Simulation summary

CHGNet 0.3.0 (machine-learned potential) predicts that TaVSe5 (space group I4mm, No. 107) (at a pressure of 1.5 GPa) has an average volume per atom of 36.8 A^3/atom.
PET-MAD-S 1.6 (machine-learned potential) predicts that In2ScAlN4 (space group I-42m, No. 121) has an average volume per atom of 13.9 A^3/atom.
MACE-MPA-0 (machine-learned potential) gives cubic CsPbBr3 (space group Pm-3m) (-1.6% uniaxial strain along [111]) an average volume per atom of 43.3 A^3/atom. As measured, unstrained CsPbBr3 (Pm-3m) has a volume of 40.45 Å³/atom (diffraction).
MACE-MPA-0 (machine-learned potential) predicts that Li2Sb2O3Te3 (space group R3, No. 146) has an average volume per atom of 22.3 A^3/atom.
rigid-ion Morse (force field) gives ordered Mg0.5Zn0.5O (space group R-3m, No. 166) ((0001) biaxial strain, ε = +2%) an average volume per atom of 9.5 A^3/atom.
PBEsol predicts that Na2Li3F5 (space group I4/mmm) has an average volume per atom of 10.1 A^3/atom.
rigid-ion Morse (force field) predicts that SiO2 (space group C2/c, No. 15) (remark: doubtful: it relaxed to a cell whose proportions differ from the given one's by over 8%) has an average volume per atom of 13.3 A^3/atom. As measured, SiO2 (C2/c) has a volume of 17.22 Å³/atom (diffraction).
PBEsol predicts that YSi2NbO8 (space group I-4) (-0.75% biaxial strain in the (100) plane) has an average volume per atom of 9.8 A^3/atom.